Computed values

Calculations on Zn4SeTe3 in Cmmm with PET-OMat-S (machine-learned potential) yield a V/N of 23.1 Å^3/atom. Calculations on zinc-blende boron monophosphide in F-43m, No. 216 (-3.6% biaxial strain in the (111) plane) with G0W0+BSE yield an index of refraction at 589 nm (excitons included) of 3.211. In the lab, unstrained BP (F-43m) shows a refractive index of 3.1 (at 589 nm). With DFT-PBEsol, we obtain for GeSi7 in Cmm2, No. 35 (remark: doubtful: the gap is so narrow that the bands may be crossed or inverted) a theoretical VBM–CBM gap of 0.08 eV. With DFT (LDA), we obtain for Co2FeSi in Fm-3m, No. 225 (+2.25% biaxial strain in the (001) plane) a V/N of 10.4 Å^3/atom. Calculations on PbHgSeTe in P3m1, No. 156 with PET-OMat-S (machine-learned potential) (remark: without LO-TO splitting) yield a highest optical phonon frequency at Γ of 146 cm-1. Calculations on Co4Rh in I4/m, No. 87 (+2% biaxial strain in the (001) plane, other dimensions held) with DFT-PBEsol yield a lowest zone-center optical phonon frequency (negative if imaginary) of 152.7 cm-1. Calculations on Ag2GaAlSe4 in I-4 with PET-OMat-S+D3(BJ) (machine-learned potential) (remark: without LO-TO splitting) yield a highest optical phonon frequency at Γ of 351 cm-1. Calculations on Na2Mg2SbBi in P4mm, No. 99 with RS-DDH yield a theoretical VBM–CBM gap of 1.07 eV. Calculations on Ta2V2CN3 in Pmm2, No. 25 with DFT-PBEsol yield a resistivity ρ at 300 K of 26.2 micro-ohm cm. With DFT-PBEsol, we obtain for rock-salt strontium monoxide in Fm-3m, No. 225 (remark: without LO-TO splitting) a highest optical phonon frequency at Γ of 203 cm-1. Experiment gives SrO (Fm-3m) a highest zone-centre phonon of 224 cm⁻¹. With SevenNet-l3i5 (machine-learned potential), we obtain for Sn2Pb3Se2Te3 in R3m a V/N of 32.2 Å^3/atom. Calculations on CsKH2 in R3m with MS2 yield an enthalpy of formation of -0.25 eV atom⁻¹. With HSEsol, we obtain for TiNb2Sb in P4_2/mmc, No. 131 a density of states within about 0.2 eV of the Fermi energy of 0.712 states/eV per atom. Calculations on BaSrMnTeO6 in F-43m, No. 216 with BEEF-vdW (remark: not the ground state) yield a V/N of 14.0 Å^3/atom. With DFT-PBEsol, we obtain for LiCaSeCl in R3m, No. 160 an enthalpy of formation of -1.69 eV atom⁻¹. Calculations on Au3AgNi2 in P4/mmm with DFT-PBEsol yield an enthalpy of formation of 0.04 eV atom⁻¹. Calculations on MgAg2TiS4 in I-4 with DFT (LDA) yield a theoretical VBM–CBM gap of 1.21 eV. With SevenNet-l3i5 (machine-learned potential), we obtain for ZnZrNi2 in P4/mmm, No. 123 (remark: without LO-TO splitting) a highest optical phonon frequency at Γ of 206 cm-1. Calculations on Sr2AuSi in Amm2, No. 38 with LAK yield a density of states within about 0.2 eV of the Fermi energy of 0.501 states/eV per atom and an average vF of 3.761 10⁵ m/s. With PBEsol on HSE06 bands + SOC, we obtain for MgZnTe2 in R3m, No. 160 (remark: doubtful) a hole mobility within the (001) plane at 300 K of 76.76 cm2/V·s, a hole drift mobility μp (∥ c, T = 300 K) of 43.34 cm2/V·s, an average μh in the strain plane at 300 K of 76.76 cm2/V·s and a hole mobility μh normal to the plane of strain at 300 K of 43.34 cm2/V·s. With AM05, we obtain for GaAl2P3 in P3m1, No. 156 (-2.4% uniaxial strain along [0001]) a V/N of 20.1 Å^3/atom. With DFT-PBEsol, we obtain for Al6P2AsSb3 in P3m1 (-1.5% biaxial strain in the (11-20) plane) (remark: doubtful: the gap is so narrow that the bands may be crossed or inverted) a theoretical minimum direct band gap of 0.066 eV. Calculations on Ta2GaC in R3m, No. 160 with DFT-PBEsol yield a density of states within about 0.2 eV of the Fermi energy of 0.346 states/eV per atom, an average vF of 5.436 10⁵ m/s, a Hill shear modulus of 127.0 GPa, an aggregate Young's modulus Y (VRH) of 317.5 GPa, an elastic stiffness coefficient c11 of 373.9 GPa and an elastic stiffness coefficient c12 of 114.2 GPa. Calculations on RbNCO in R3m with PBE0 yield a V/N of 23.5 Å^3/atom. With vdW-DF2, we obtain for CaCu2Zn2 in I4/mmm, No. 139 a V/N of 19.6 Å^3/atom. With DFT-r2SCAN, we obtain for Cs2NaLiZn2Se4 in C222, No. 21 a V/N of 27.3 Å^3/atom. Calculations on InGaAl2Sb3As in Cm, No. 8 with r2SCAN+rVV10 yield a directionally averaged hole effective mass (harmonic mean) of 0.146 m_e. Calculations on α-PbO2-type tin(IV) oxide (+0.8% biaxial strain in the (001) plane) with DFT-PBEsol yield a theoretical VBM–CBM gap of 1.17 eV. In experiments on SnO2 (Pbcn), the band gap is 3.74 eV (film, optical transmission). Calculations on WMoIrPt in Pmmm, No. 47 with DFT-PBEsol yield a bulk elastic modulus of 336 GPa. With DFT-PBEsol, we obtain for Hg3Zn3Se5Te in P3m1, No. 156 a V/N of 26.5 Å^3/atom. With r2SCAN+D3(BJ), we obtain for ZrMo2O8 in C2/m an enthalpy of formation of -2.53 eV atom⁻¹. With DFT-PBEsol, we obtain for Mg2Zn2S3Se in P3m1, No. 156 a V/N of 21.7 Å^3/atom.